First-principles data

* GeSi3O8 (C2), +4.5% biaxial strain in the (001) plane: DFT-PBE volume 16.6 Å^3/atom
* trigonal CdZn2SSe2 (P3m1): Stillinger-Weber (force field) volume 23.5 Å^3/atom
* monoclinic InGaAlP3 (Cm): PET-MAD-S 1.6 (machine-learned potential) volume 22.0 Å^3/atom
* monoclinic Ga3PAs2 (Cc): GFN1-xTB (tight binding) volume 23.5 Å^3/atom
* hcp Y, pressurized to 8 GPa: PET-MAD-S 1.6 (machine-learned potential) volume 27.6 Å^3/atom [observed: Y (P63/mmc) at ambient pressure: volume 33.18 Å³/atom (diffraction)]
* MgCd2SnO4 (P3m1): DFT-PBE volume 16.4 Å^3/atom
* tetragonal K4NaCl5 (I4/mmm), pressurized to 4 GPa: DFT-PBE volume 26.1 Å^3/atom
* SnP (P-3m1): PET-OMAD-S (machine-learned potential) volume 24.7 Å^3/atom
* Cs2AgSbI6 (P4/mmm): LAK volume 46.2 Å^3/atom
* rock-salt NbC (Fm-3m): DFT-PBE volume 11.3 Å^3/atom [observed: volume 11.16 Å³/atom (diffraction)]
* B2 CoFe: DFT-PBE volume 11.5 Å^3/atom [observed: volume 11.66 Å³/atom (diffraction)]
* trigonal Cd3MgCo2O6 (P31m): DFT-PBEsol (remark: not the ground state) volume 13.7 Å^3/atom
* rhombohedral InGaNAs (R3m): SevenNet-0 (machine-learned potential) volume 19.7 Å^3/atom
* hexagonal PtSi (P63mc): PET-OMat-S (machine-learned potential) (remark: doubtful: it relaxed to a cell whose proportions differ from the given one's by over 8%) volume 19.0 Å^3/atom [observed: PtSi (Pnma): volume 14.79 Å³/atom (diffraction)]
* trigonal Bi4Sb2Te5Se (P3m1), +2% isotropic strain within the (0001) plane: PBE+D3(BJ) volume 32.6 Å^3/atom
* TaMo7 (C2/m), at 16 GPa: PET-OMAD-S (machine-learned potential) volume 14.7 Å^3/atom
* Ge3Si3N8 (Pm), +1.5% biaxial strain in the (001) plane: DFT-PBEsol volume 11.6 Å^3/atom
* hexagonal Ga2SeS (P63mc): PBE+D3 volume 23.9 Å^3/atom
* SnGe4Si7 (Cm), +2.25% uniaxial strain along [010]: DFT (r2SCAN) volume 22.3 Å^3/atom
* Ga2NP (Pm): MACE-MPA-0+D3(BJ) (machine-learned potential) volume 15.4 Å^3/atom
* hexagonal Na2NCl (P-6m2): DFT (LDA) volume 17.5 Å^3/atom
* hexagonal LiAg3 (P63/mmc), +1% isotropic strain within the (0001) plane: PET-OMat-S (machine-learned potential) volume 17.3 Å^3/atom
* orthorhombic LiC (Immm), ε_[001] = -1.5%, uniaxial: PBE+D3(BJ) volume 11.0 Å^3/atom [observed: unstrained LiC (Immm): volume 11.99 Å³/atom (diffraction)]
* orthorhombic Mo3Ni2Al4 (C222): EAM (force field) volume 16.1 Å^3/atom